Calculated properties

CoNi3Si2 (P-3m1); PET-OMat-S (machine-learned potential); formation enthalpy: -0.47 eV/atom
YTaO4 (I-4m2); DFT-r2SCAN (remark: doubtful: it includes the strain energy of another functional's geometry); formation enthalpy: -3.46 eV/atom; vs experimental value: YTaO4 (M' monoclinic, P2/c): formation enthalpy = -2067 kJ/mol, or -3.571 eV/atom (powder, 298 K, oxide melt solution calorimetry with literature oxide enthalpies)
tetragonal BaHfSb2S2 (P4mm); DFT-r2SCAN; formation enthalpy: -1.14 eV/atom
hexagonal WMoS2Se2 (P-6m2); DFT-r2SCAN (remark: doubtful: it includes the strain energy of another functional's geometry); formation enthalpy: -0.82 eV/atom
rhombohedral Cd2Zn3S4Te (R3m); DFT-PBE; formation enthalpy: -0.59 eV/atom
tetragonal Au6InSn (P4/mmm); rSCAN (remark: doubtful: it includes the strain energy of another functional's geometry); formation enthalpy: -0.04 eV/atom
orthorhombic Pb4SSe3 (Pmmm); SCAN; formation enthalpy: -0.61 eV/atom
rhombohedral GaPbTe (R-3m); rev-vdW-DF2; formation enthalpy: -0.02 eV/atom
In3GaAs4 (Pmm2); DFT-PBEsol; formation enthalpy: -0.21 eV/atom
monoclinic Pt2Ni2SiGe3 (Pm); PET-OMat-S (machine-learned potential); formation enthalpy: -0.42 eV/atom
Ag3SI (R3); DFT-PBEsol (remark: doubtful: it includes the strain energy of another functional's geometry); formation enthalpy: -0.12 eV/atom
SnPb4SeTe4 (R3m); DFT (LDA); formation enthalpy: -0.37 eV/atom
monoclinic CuCd2GaTe4 (Cm); DFT-PBE; formation enthalpy: -0.34 eV/atom
monoclinic HgCd3S3Te (Cm); PBE+D3; formation enthalpy: -0.54 eV/atom
tetragonal Sn2GeSiTe8 (P-42m); revPBE (remark: doubtful: it includes the strain energy of another functional's geometry); formation enthalpy: 0.08 eV/atom
tetragonal TaVS5 (I4mm); DFT (LDA) (remark: doubtful: it includes the strain energy of another functional's geometry); formation enthalpy: -0.58 eV/atom
tetragonal Pb3ZrSn2O9 (P4/mmm); DFT-PBEsol; formation enthalpy: -1.82 eV/atom
hexagonal Hf2CoP2 (P63/mmc); DFT-PBE; formation enthalpy: -1.14 eV/atom
tetragonal ZrOS (I-4m2); RPBE (remark: doubtful: it includes the strain energy of another functional's geometry); formation enthalpy: -1.83 eV/atom
WMoCSi (P3m1); DFT-PBEsol; formation enthalpy: -0.11 eV/atom
ZrSn3S3Se5 (P3m1); r2SCAN+rVV10 (remark: doubtful: it includes the strain energy of another functional's geometry); formation enthalpy: -0.78 eV/atom
hexagonal SiC (P-6m2); DFT-PBE (remark: doubtful: it includes the strain energy of another functional's geometry); formation enthalpy: 1.03 eV/atom; vs experimental value: SiC (phase not stated): formation enthalpy = -65.3 kJ/mol (298 K, marked uncertain)
trigonal TaReS3Se (P3m1); PBE+D3(BJ); formation enthalpy: -0.75 eV/atom
orthorhombic AgCu2Al (Imm2); PET-MAD-S 1.6 (machine-learned potential); formation enthalpy: -0.07 eV/atom
tetragonal SnGeSi2N4 (I-4); PET-OMat-S (machine-learned potential); formation enthalpy: -0.27 eV/atom
NiZn (R-3m), started as C2/m; WC; formation enthalpy: -0.18 eV/atom
trigonal Al3B3N4P2 (P3m1); PET-OMat-S (machine-learned potential) (remark: doubtful: it includes the strain energy of another functional's geometry); formation enthalpy: -0.19 eV/atom
monoclinic AgAlTe2 (Pm); DFT (LDA) (remark: doubtful: it includes the strain energy of another functional's geometry); formation enthalpy: 0.04 eV/atom
rhombohedral Cr3In2 (R-3m); PET-OMat-S (machine-learned potential); formation enthalpy: 0.31 eV/atom
tetragonal CaBaSn2O6 (P4/mmm); vdW-DF-C09 (remark: doubtful: it includes the strain energy of another functional's geometry); formation enthalpy: -2.34 eV/atom
rhombohedral As2GaAl2N5 (R3m); DFT (LDA); formation enthalpy: -0.47 eV/atom
pyrochlore Lu2Ti2O7 (Fd-3m); r2SCAN+D3(BJ)-ATM; formation enthalpy: -3.64 eV/atom